Computed values

TaNi6In (space group P4/mmm) by PBEsol => V/N 12.1 Å3/atom
SrScAg5 (space group I-4m2) by HSE06 => V/N 21.9 Å3/atom
LaCuO3 (space group Ama2) by SevenNet-l3i5 (machine-learned potential) => V/N 14.2 Å3/atom [measured: LaCuO3 (P4/mmm): volume 11.59 Å³/atom (diffraction)]
MgRh3B (space group P6_3/mmc) by r2SCAN => density of electronic states g(E) within roughly 0.2 eV on either side of the Fermi level 0.762 states/eV per atom
ZnMg3 (space group P-6m2) by r2SCAN => computed electronic band gap 0.00 eV
RbBi2 (space group Fd-3m) by r2SCAN => computed electronic band gap 0.00 eV [measured: band gap 0 eV (a metal, no gap)]
CsK3S2 (space group P-4m2) by PBEsol (remark: without LO-TO splitting) => highest optical phonon frequency at Γ 184 cm⁻¹
Au (space group R-3m) by HSE06 => density of electronic states g(E) within roughly 0.2 eV on either side of the Fermi level 0.252 states/eV per atom, ⟨vF⟩ 14.88 10⁵ m/s
SrZrP2O8 (space group P-3) by PBEsol (remark: without LO-TO splitting) => highest optical phonon frequency at Γ 1187 cm⁻¹
Mo2W5 (space group R-3m), in the Ta2W5 lattice by OFR2 => density of electronic states g(E) within roughly 0.2 eV on either side of the Fermi level 0.490 states/eV per atom
Hf4Ta4Se3S (space group I4mm) by HSEsol => density of electronic states g(E) within roughly 0.4 eV on either side of the Fermi level 0.398 states/eV per atom
SrMg5 (space group P6/mmm), on the lattice of SrIn5 by r2SCAN => density of electronic states g(E) within roughly 0.2 eV on either side of the Fermi level 0.464 states/eV per atom, intraband plasma frequency ωp (isotropic average) 5.017 eV, ħω_p,ab 4.808 eV, c-axis unscreened plasma energy 5.411 eV, mean ρ0 × λ over crystal directions 14.95 10⁻¹⁶ Ω m², bulk resistivity × MFP, basal plane 16.05 10⁻¹⁶ Ω m²
Ag6N2O6SeS (space group R3) by MACE-MPA-0 (machine-learned potential) => modulus of rigidity (Hill average) 11.26 GPa, aggregate Young's modulus Y (VRH) 30.44 GPa, maximum zone-centre phonon frequency ω_max of the modelled cell 913.1 cm⁻¹, formation energy referenced to the R3c phases of Ag3NO3Se and Ag3NO3S 2.535 meV/atom, Hill-averaged Poisson ratio 0.352, isotropic aggregate VP 2.887 km/s
K2Li3I5 (space group C2/m), applied [001]–[010] shear of +3.6% by HSE06 => computed electronic band gap 4.90 eV
15R-SiC (space group R3m), -1.6% uniaxial strain along [11-20] by non-SCC DFTB (tight binding) => minimum optical phonon frequency ω_min at the Γ point (imaginary modes negative) 173.2 cm⁻¹
SOCl2 (space group P2_1/m), under an applied pressure of 2 GPa by rVV10 => V/N 20.8 Å3/atom
MgPtPd2 (space group P4/mmm), +2% (001) biaxial strain, out-of-plane dimension fixed by r2SCAN => density of electronic states g(E) within roughly 0.2 eV on either side of the Fermi level 0.931 states/eV per atom, ⟨vF⟩ 3.774 10⁵ m/s, ΔE vs. the undeformed cell 11.60 meV/atom, avg. in-plane stress (+ = tension) 5.886 GPa
Ag2TlPBr6 (space group R-3) by r2SCAN => hole eff. mass (directional harmonic avg.) 0.512 m_0
antiperovskite Ca3NBi, under an applied pressure of 0.5 GPa by WC => computed electronic band gap 0.32 eV
Rb2BiSbO4 (space group C2) by PBEsol => ε(0) 11.2
TiRuAs (space group P-62m) by LDA => density of electronic states g(E) within roughly 0.2 eV on either side of the Fermi level 0.785 states/eV per atom
HfTaAlC (space group P-6m2), on the lattice of TiTaAlC by PBEsol => density of electronic states g(E) within roughly 0.2 eV on either side of the Fermi level 0.304 states/eV per atom
Pb4CdSTe4 (space group R-3m), at 4 GPa by PBEsol => V/N 28.4 Å3/atom
Y2ErAuZn2 (space group P-3m1) by HSE12 => computed electronic band gap 0.00 eV
W2MnCr3 (space group Amm2) by r2SCAN => calculated density 12.48 g/cm^3, average nearest-neighbor distance 2.523 Å, cell parameter a 4.181 Å, length of lattice vector b 4.180 Å, cell parameter along the c axis 8.808 Å, average Mn-site bond length (14 nearest neighbors) 2.720 Å
Fe3As2 (space group P-3m1) by PBEsol (remark: without LO-TO splitting) => highest optical phonon frequency at Γ 335 cm⁻¹
W2RuCu (space group Cmmm) by PET-OMAD-S (machine-learned potential) => ΔEf 0.19 eV atom⁻¹
LuZr3 (space group Pmm2) by r2SCAN => intraband plasma frequency ωp (isotropic average) 2.980 eV, mean ρ0 × λ over crystal directions 23.23 10⁻¹⁶ Ω m²
CsKLi2Se2 (space group P4mm) by mBEEF => ΔEf -1.34 eV atom⁻¹
BeCd3STe3 (space group R3m) by HSE06 => V/N 29.4 Å3/atom
OsSi2 (space group Fm-3m) by MACE-MPA-0 (machine-learned potential) (remark: without LO-TO splitting) => highest optical phonon frequency at Γ 287 cm⁻¹
CaCo2Si2 (space group I4/mmm), +2.4% biaxial strain in the (001) plane by PET-MAD-S 1.6 (machine-learned potential) => V/N 15.1 Å3/atom